Simulation summary

* SrPd2As2 (I4/mmm), on the lattice of SrCo2As2: DFT-HSE06 (remark: doubtful: it relaxed to a cell whose proportions differ from the given one's by over 8%) calculated bandgap 0.00 eV; vs experiment: unstrained SrPd2As2 (I4/mmm): band gap 0 eV (a metal, no gap)
* Hf6CO2 (P-31m): MS1 density of electronic states g(E) within roughly 0.2 eV on either side of the Fermi level 0.734 states/eV per atom
* ZrNi4Ga (F-43m): r2SCAN+rVV10 density of electronic states g(E) within roughly 0.4 eV on either side of the Fermi level 0.773 states/eV per atom
* GaPO2S2 (P1): DFT-PBEsol frequency of the lowest Γ-point optical mode (negative values denote imaginary frequencies) 107.7 cm⁻¹
* Ti3Mo2Zr3C8 (P3m1): DFT-r2SCAN average volume per atom 14.2 Å³ per atom
* L12 Ni3Sn (Pm-3m): PET-OMAD-S (machine-learned potential) bulk elastic modulus 174 GPa
* PbMgC2O6 (R-3): DFT-PBEsol frequency of the lowest Γ-point optical mode (negative values denote imaginary frequencies) 81.12 cm⁻¹
* HfTiPd (P4/nmm): DFT-PBEsol frequency of the lowest Γ-point optical mode (negative values denote imaginary frequencies) 78.34 cm⁻¹